Simulation summary

BiAs2Sb3Se4Te5, sheet
functional: vdW-DF-C09
remark: doubtful
conduction band minimum below the vacuum level: 4.3 eV

rock-salt SrTe (1 1 0) surface, film thickness 11.9 Å
functional: WC
conduction band minimum below the vacuum level: 2.2 eV
measured: SrTe (Fm-3m): electron affinity = 2.4 eV (temperature dependence of conductivity and thermionic emission)

GaAlPSb in R3m, (11-20) surface, 8.2 Å film
functional: PBE0@PBE
conduction band minimum below the vacuum level: 3.6 eV

rock-salt RbF in Fm-3m, (001) surface, 14.4 Å film
functional: SCAN
conduction band minimum below the vacuum level: 0.4 eV

rhombohedral LaGaO<sub>3</sub> (11-20) surface in No. 167, film thickness 5.6 Å
functional: PBE
conduction band minimum below the vacuum level: 2.9 eV

InGaSe2 in P3m1, sheet, 2 layers
functional: PBE+D3(BJ)
conduction band minimum below the vacuum level: 4.6 eV

beta-Ge3N4 in P63/m, (0001) surface, 7.7 Å film
functional: PW91
conduction band minimum below the vacuum level: 5.1 eV

GeC, neutral carbon-on-germanium antisite (C<sub>Ge</sub>) in a sheet, 32 atoms per supercell
functional: r2SCAN
conduction band minimum below the vacuum level: 3.1 eV

cubic BAs (1 1 0) surface in No. 216, film thickness 10.2 Å
functional: LDA
conduction band minimum below the vacuum level: 4.8 eV

ordered Si<sub>0.5</sub>Ge<sub>0.25</sub>Sn<sub>0.25</sub> (11-20) surface in No. 156, H-capped slab of thickness 6.2 Å
functional: PBE
conduction band minimum below the vacuum level: 3.1 eV

YScInN<sub>3</sub> (11-20) surface in No. 156, film thickness 5.0 Å
functional: PBE
conduction band minimum below the vacuum level: 3.2 eV

ZnSiN<sub>2</sub> (11-20) surface in No. 160, film thickness 9.3 Å
functional: PBE0@PBE
conduction band minimum below the vacuum level: 3.6 eV

MnBi<sub>2</sub>Se<sub>2</sub>Te<sub>2</sub> in No. 166, sheet, 2 layers thick
functional: r²SCAN+rVV10
conduction band minimum below the vacuum level: 4.3 eV

Al<sub>5</sub>InTe<sub>3</sub>Se<sub>3</sub>, sheet
functional: HSE06@PBE
remark: doubtful
conduction band minimum below the vacuum level: 3.3 eV

Al<sub>3</sub>P<sub>2</sub>As (1 0 0) surface in No. 119, film thickness 9.9 Å
functional: PBEsol
conduction band minimum below the vacuum level: 4.7 eV

2H-MoTe2 in P63/mmc, sheet, 3 layers
functional: LDA
conduction band minimum below the vacuum level: 4.1 eV
measured: MoTe2 (P63/mmc): electron affinity = 4.14 eV (film, 5.6 nm, UPS valence edge combined with the Tauc gap)

ordered GeS<sub>0.25</sub>Se<sub>0.25</sub>Te<sub>0.5</sub> in No. 11, sheet, 2 layers thick
functional: LDA
conduction band minimum below the vacuum level: 4.1 eV

ordered Sn<sub>0.4</sub>Ge<sub>0.6</sub>Se<sub>0.2</sub>Te<sub>0.8</sub> (0 1 0) surface in No. 8, film thickness 4.2 Å
functional: r2SCAN
remark: doubtful: the k-mesh, or the interpolation on it, may be too coarse
conduction band minimum below the vacuum level: 3.9 eV

WTe2 in R3m, sheet, 4 layers
functional: rVV10
remark: doubtful
conduction band minimum below the vacuum level: 4.0 eV

SrBiS2F in P4/nmm, sheet, 1 layer
functional: r²SCAN+rVV10
conduction band minimum below the vacuum level: 4.2 eV

GaAlNP in P3m1, (11-20) surface, 6.9 Å film
functional: PBEsol
conduction band minimum below the vacuum level: 3.8 eV

ordered W<sub>0.5</sub>Mo<sub>0.5</sub>O<sub>3</sub> in No. 6, sheet, 2 layers thick
functional: HSE06@PBE
remark: doubtful
conduction band minimum below the vacuum level: 7.7 eV

ScAlGaN<sub>3</sub> (0 1 0) surface in No. 15, film thickness 4.6 Å
functional: r2SCAN
conduction band minimum below the vacuum level: 3.1 eV

wurtzite GaAs in P63mc, (11-20) surface, 10.0 Å film
functional: PBE+D4
conduction band minimum below the vacuum level: 3.8 eV
measured: GaAs (F-43m): electron affinity = 4.07 eV (p-type)